{"formula": "Ge2SiC", "sg": "No. 160", "case": "external pressure of 6 GPa", "xc": "AM05", "theoretical bandgap energy [eV]": 0.00}
{"formula": "AlCu2Ir", "sg": "No. 65", "xc": "vdW-DF-cx", "near-Fermi-level density of states (DOS, window half-width ≈ 0.2 eV) [states/eV per atom]": 0.560, "mean Fermi velocity ⟨vF⟩ [10⁵ m/s]": 4.192}
{"formula": "SbNbTe4", "sg": "No. 187", "xc": "r2SCAN meta-GGA", "near-Fermi-level density of states (DOS, window half-width ≈ 0.2 eV) [states/eV per atom]": 0.831}
{"formula": "Ca2ZnO3", "sg": "P-6m2", "xc": "optB86b-vdW", "harmonic mean of the directional hole effective masses [m₀]": 1.920}
{"formula": "In2GaAlN4", "sg": "P3m1", "case": "+0.8% biaxial strain in the (0001) plane", "xc": "DFT (PBEsol)", "volume per atom [Å^3/atom]": 13.3}
{"formula": "β-Li2TiO3", "sg": "C2/c", "case": "+2% biaxial strain in the (100) plane", "xc": "DFT (PBE)", "theoretical minimum direct band gap [eV]": 3.269}
{"formula": "GaAl2AsSb2", "sg": "Imm2", "case": "at 4.5 GPa", "xc": "MACE-MPA-0 (machine-learned potential)", "remark": "without LO-TO splitting", "highest optical phonon frequency at Γ [1/cm]": 355}
{"formula": "MgTe", "sg": "Fm-3m", "case": "+2% uniaxial strain along [111]", "xc": "GW (G0W0 from PBEsol)", "theoretical minimum direct band gap [eV]": 3.054, "measured": "unstrained MgTe (zincblende, F-43m): band gap 3.4 eV (direct, low temperature)"}
{"formula": "BP", "sg": "No. 166", "xc": "DFT (PBE)", "volume per atom [Å^3/atom]": 11.8, "measured": "BP (F-43m): volume 11.77 Å³/atom (diffraction)"}
{"formula": "Bi2O2Se", "sg": "No. 139", "case": "uniaxially strained by -1.5% along [001]", "xc": "DFT (PBE)", "avg. transverse strain εT [%]": 0.278}
{"formula": "MoRb2PAs", "sg": "No. 71", "xc": "WC", "density of states at the Fermi level [states/eV per atom]": 0.903}
{"formula": "TiSn3S4Se4", "sg": "C2/m", "case": "+2.4% uniaxial strain along [001]", "xc": "PET-OMat-S (machine-learned potential)", "volume per atom [Å^3/atom]": 25.5}
{"formula": "3R-MoSSe", "sg": "R3m", "xc": "optB88-vdW", "theoretical bandgap energy [eV]": 0.69, "measured": "MoSSe (P3m1): band gap 1.96 eV (film, 1 layer, 13 K, scanning tunnelling spectroscopy)"}
{"formula": "hcp Cu", "case": "uniaxially strained by +2% along [11-20]", "xc": "MACE-MPA-0 (machine-learned potential)", "E_strain [meV atom⁻¹]": 1.651, "uniaxial stress (+ tensile, − compressive) [GPa]": 2.087}
{"formula": "GeSiO4", "sg": "No. 4", "case": "uniaxially strained by +1% along [100]", "xc": "DFT (PBEsol)", "E_strain [meV atom⁻¹]": 0.082, "uniaxial stress (+ tensile, − compressive) [GPa]": 0.467}
{"formula": "SnSeTe", "case": "atomically thin sheet, lattice parameters set to ZrSeTe values", "xc": "DFT (PBE)", "near-Fermi-level density of states (DOS, window half-width ≈ 0.2 eV) [states/eV per atom]": 0.425}
{"formula": "VSnSe4", "sg": "P2/m", "case": "on the lattice of VSnS4", "xc": "PBE+D3(BJ)", "near-Fermi-level density of states (DOS, window half-width ≈ 0.2 eV) [states/eV per atom]": 0.493, "spin polarisation near the Fermi level [%]": 44.36, "maximum spin magnetic moment on a single atom [Bohr magnetons]": 0.840}
{"formula": "delta3-MoN", "case": "uniaxially strained by -0.5% along [0001]", "xc": "DFT (PBE)", "a [angstrom]": 5.748, "c-axis lattice parameter [angstrom]": 5.638, "calculated density [g/cc]": 9.057, "nearest-neighbor distance averaged over all atoms [angstrom]": 2.146, "minimum first-shell distance around Mo [angstrom]": 2.132, "distance from Mo to its farthest first-shell neighbor [angstrom]": 2.220, "measured": "unstrained MoN (hexagonal): density 9.18 g/cm³ (theoretical (full) density); unstrained MoN (hexagonal, N superlattice, P63mc): a = 5.725, c = 5.608 Å"}
{"formula": "Ni6ScC2Te2", "sg": "No. 6", "xc": "DFT-LDA", "near-Fermi-level density of states (DOS, window half-width ≈ 0.4 eV) [states/eV per atom]": 0.568}
{"formula": "zincite (ZnO)", "xc": "DFT (PBE)", "lowest zone-center optical phonon frequency (negative if imaginary) [1/cm]": 92.37}
{"formula": "WMoTe4", "case": "sheet", "xc": "DFT (PBEsol)", "remark": "without LO-TO splitting", "highest optical phonon frequency at Γ [1/cm]": 287}
{"formula": "Sn2HfSr3O9", "sg": "No. 123", "xc": "SevenNet-0 (machine-learned potential)", "formation energy [eV atom⁻¹]": -2.62}
{"formula": "GaB3P4", "sg": "No. 215", "xc": "PBE+D3(BJ)", "Voigt-Reuss-Hill Poisson ratio ν_VRH": 0.186, "theoretical Vickers hardness (Hv, empirical model) [GPa]": 16.68, "longitudinal wave speed cL in a polycrystal [km s⁻¹]": 9.108, "speed of sound (shear waves, polycrystal) [km s⁻¹]": 5.657, "Debye temperature from elastic constants [K]": 777.9}
{"formula": "NbYO4", "sg": "No. 65", "xc": "LAK", "volume per atom [Å^3/atom]": 13.5, "measured": "NbYO4 (C2/c): volume 12.22 Å³/atom (diffraction)"}